First-principles data

LaInOSe2 (P4/nmm) by r2SCAN (remark: without LO-TO splitting) => highest phonon wavenumber at q = 0 (without LO–TO splitting) 460 cm-1
ordered Ba0.5Ca0.5InN (Imma, no. 74), at the lattice parameters of BaSrIn2N2 by PBEsol (remark: without LO-TO splitting) => highest phonon wavenumber at q = 0 (without LO–TO splitting) 573 cm-1
L21 Co2FeSi, +0.75% equibiaxial strain in (001) by PBEsol (remark: without LO-TO splitting) => highest phonon wavenumber at q = 0 (without LO–TO splitting) 327 cm-1
Ag2ZnPbS4 (I-4, no. 82), -1.5% (001) biaxial strain, out-of-plane dimension fixed by r2SCAN (remark: without LO-TO splitting) => highest phonon wavenumber at q = 0 (without LO–TO splitting) 310 cm-1
Cs5AuBr4 (I4/mmm, no. 139) by r2SCAN (remark: without LO-TO splitting) => highest phonon wavenumber at q = 0 (without LO–TO splitting) 92 cm-1
Ag2SCl6 (C2/m, no. 12) by PBEsol (remark: without LO-TO splitting) => highest phonon wavenumber at q = 0 (without LO–TO splitting) 304 cm-1
Ag2NiAl3 (P4/mmm, no. 123) by optB88-vdW (remark: without LO-TO splitting) => highest phonon wavenumber at q = 0 (without LO–TO splitting) 320 cm-1
CdSrICl3 (R3m, no. 160) by r2SCAN (remark: without LO-TO splitting) => highest phonon wavenumber at q = 0 (without LO–TO splitting) 219 cm-1
BaSb (P-6m2, no. 187) by SG4 (remark: without LO-TO splitting) => highest phonon wavenumber at q = 0 (without LO–TO splitting) 135 cm-1
TlSe-type In0.5Ga0.5Se by r2SCAN (remark: without LO-TO splitting) => highest phonon wavenumber at q = 0 (without LO–TO splitting) 277 cm-1
NiSi (nickel monosilicide) (Pmmn, no. 59) by PBEsol (remark: without LO-TO splitting) => highest phonon wavenumber at q = 0 (without LO–TO splitting) 416 cm-1; vs experiment: NiSi (Pnma): highest zone-centre phonon = 398 cm⁻¹ (film, Raman scattering at room temperature)
CaLiScIn (F-43m) by HSE12s+SOC (remark: without LO-TO splitting) => highest phonon wavenumber at q = 0 (without LO–TO splitting) 279 cm-1